Formula; Symmetry; System; Method; Remark; Cell volume per atom [A^3/atom]; measured
MnP-type NiSi; Pnma, no. 62; -2% strain applied along the [100] axis; DFT (PBEsol); -; 12; unstrained NiSi (Pnma): volume = 12.10 Å³/atom (diffraction)
InGa2AlAs4; I-4, no. 82; -; DFT (r2SCAN); -; 24; -
CsAuAlF6; C2; -; SevenNet-0 (machine-learned potential); -; 20; -
CsRb2KS2; P-4m2, no. 115; -; BLYP; -; 43; -
MgAl2O4 spinel; -; (110) plane strained biaxially by -1%; rigid-ion Morse (force field); -; 9; unstrained MgAl2O4 (Fd-3m): volume = 9.42 Å³/atom (diffraction)
PtAg3; Pm-3m, no. 221; +2% strain applied along the [111] axis; r2SCAN+SOC; -; 17; -
Si4C3Ge; I-42m, no. 121; -; PET-OMAD-S (machine-learned potential); -; 12; -
KCu3S2; P-3m1, no. 164; -; DFT (LDA); doubtful: it relaxed to a cell whose proportions differ from the given one's by over 8%; 20; KCu3S2 (C2/m): volume = 18.23 Å³/atom (diffraction)
Y2IrSi; Amm2, no. 38; -2% strain applied along the [001] axis; DFT (PBEsol); -; 21; -
In2AlN3; P-3m1; +2.4% biaxial strain in the (0001) plane; DFT (PBEsol); -; 12; -
TiNi2Sn; Fm-3m; -; r2SCAN+rVV10; -; 14; volume = 14.11 Å³/atom (diffraction)
ScNaTe2; R3m, no. 160; -; DFT (r2SCAN); -; 32; -
MgAuIn; F-43m, no. 216; -; DFT (r2SCAN); -; 22; -
LaCuTe; P-6m2, no. 187; -; r2SCAN+rVV10; -; 24; -
ScZr2PdCu2Al3; Amm2, no. 38; -; r2SCAN+D3(BJ); -; 17; -
MgSiO3; R32, no. 155; pressure: 2 GPa; DFT (PBEsol); -; 9; MgSiO3 (Pbca) at ambient pressure: volume = 10.42 Å³/atom (diffraction)
Sc3Ni2Zn; P4/mmm, no. 123; -; DFT (r2SCAN); -; 17; -
PbMgSnSe3; Imm2; -; AM05; -; 26; -
Ga2AlIn2As5; R3m, no. 160; -; HISS; -; 25; -
Sr2OTe; P4/nmm, no. 129; -; DFT (PBEsol); -; 26; -
chalcopyrite ZnGeAs2; -; -; hybrid DFT (HSE06); -; 23; volume = 22.40 Å³/atom (diffraction)
Sr2Mg2SiGe; P4mm; -1.5% uniaxial strain along [110]; DFT (PBEsol); -; 25; -
Cs3AuI2; I4/mmm, no. 139; -; HISS+SOC; -; 56; -
Ba3ZnO4; R-3c; -; MACE-MPA-0 (machine-learned potential); -; 19; -